{"formula": "PbGe₄Se₃Te₂", "sg": "#160", "case": "biaxial ε∥ = +1.2%, (0001) plane", "xc": "optB88-vdW", "atomic volume [Å³/atom]": 28.2}
{"formula": "zircon-type ScPO₄", "case": "biaxial ε∥ = +1%, (001) plane", "experiment": "unstrained ScPO4 (I41/amd): volume 10.50 Å³/atom (diffraction)", "xc": "LDA", "atomic volume [Å³/atom]": 10.2}